When orthorhombic KLaTi₂O₆ (Pmm2) (under +1.8% shear between [001] and [010]) is calculated with PBE, the mean electron mass is 0.59 m_e.
When tetragonal Co₂HfSi₂ (I4/mmm) is calculated with PBEsol, the lattice constant a is 3.698 Å, the lattice constant c is 9.554 Å, the density is 8.959 g/cm³, the mean distance to the nearest neighbour is 2.349 Å, the shortest distance from Hf to its first shell of neighbours is 2.860 Å and the longest distance from Hf to its first shell of neighbours is 3.021 Å.
When tetragonal ordered Ba₂Hf₁.₅Zr₀.₅O₅S (P4mm) (+1% (001) biaxial strain) is calculated with PBE, the volume is 16.8 Å³/atom.
When trigonal ordered MoS₀.₅Se₁.₅ (P3m1) (-0.75% (0001) biaxial strain) is calculated with PBE, the calculated smallest direct gap is 1.276 eV.
When tetragonal NaLi₂CuTiSe₄ (P4̄2m) is calculated with PBE, the mean electron mass is 1.21 m_e.
When L10 NiFe (P4/mmm) is calculated with PBE, the density of states within about 0.2 eV of the Fermi level is 0.632 states/eV per atom, the mean Fermi velocity is 4.603 10⁵ m/s, the spin polarisation near the Fermi level is -45.15 %, the largest spin moment on one atom is 2.649 μB and the energy relative to the C2/m structure is -38.31 meV/atom. Experimentally, NiFe (alloy, Fm-3m) has an ordered moment of 2.6 μB (for Fe, neutron diffuse scattering).
We ran r2SCAN on orthorhombic CsScHf₂O₆ (Amm2) (remark: doubtful) and found that its mean electron mass is 1.73 m_e.
When tetragonal Ti₂W₂VN₅ (I4mm) is calculated with RPBE, the volume is 9.9 Å³/atom.